Calculated properties

With r2SCANh, we obtain for Ta12GaBi3O36 (space group Cm) a formation energy of -2.78 eV/atom.
Calculations on Ta8Cu23LiSe32 (space group P-42m) with r2SCANh yield a calculated band gap of 2.40 eV.
Calculations on zircon-type erbium vanadate(310) surface with r2SCAN yield a surface energy of 0.83 J/m2.
Calculations on Nb2N3 (space group Pnma) with revTPSS yield a volume of 10.0 Å³/atom.
Calculations on Cu2SiTe3 (space group Cc) with HSE06 yield a calculated band gap of 0.88 eV.
With r2SCAN+DMFT at 600 K with a fixed double counting, we obtain for L10 PtCo (space group P4/mmm) (double counting: fixed, kelvin: 600) a magnetic ions' share of the states at the poorer edge of the gap by DMFT, taken as 0 if there is no gap or a wide band sets it of 0.00 %.
Calculations on CoZr3(021) surface (space group Cmcm) with r2SCAN yield a work function of 3.19 eV.
With RPA, on RPBE's structures, we obtain for Pd2MgSi(130) surface (space group Cmcm) an adsorption energy of H in the RPA of -0.23 eV.
Calculations on Co2U3Si7(100) surface (space group Cmmm) with r2SCAN yield a work function of 3.93 eV.
Calculations on Ag2HgSnSe3S (space group Cm) with r2SCAN+rVV10 yield a density of 6.25 g/cm³, an energy above competing phases of 22 meV/atom and a cohesive energy of 2.97 eV/atom.
With r2SCAN, we obtain for ZnMg3Te4 (space group Pmn21) a volume of 32.5 Å³/atom.
With r2SCAN, we obtain for AuSbTe (space group C2/c) a bulk modulus of 26 GPa.
Calculations on calcium tin oxide (space group Pnma) with DD-RSH-CAM with spin-orbit coupling yield a calculated band gap of 5.49 eV. Experiment gives CaSnO3 (Pnma) a band gap of 4.6 eV (powder, diffuse reflectance).
With r2SCAN, we obtain for Al5CuMo2 (space group P4/mmm) a net magnetic moment of 0.00 μB/atom.
With a hydrogen-like model (on r2SCAN+rVV10's band mass), we obtain for a Li_i center in Bi2Sr4O (space group I4mm) (remark: a hydrogen-like estimate) a defect's donor level, below the conduction-band bottom of 0.01 eV and a defect's deepest level, from the nearer band edge of 0.01 eV.
With r2SCAN, we obtain for GaSc(010) surface (space group Cmcm) a work function of 3.27 eV.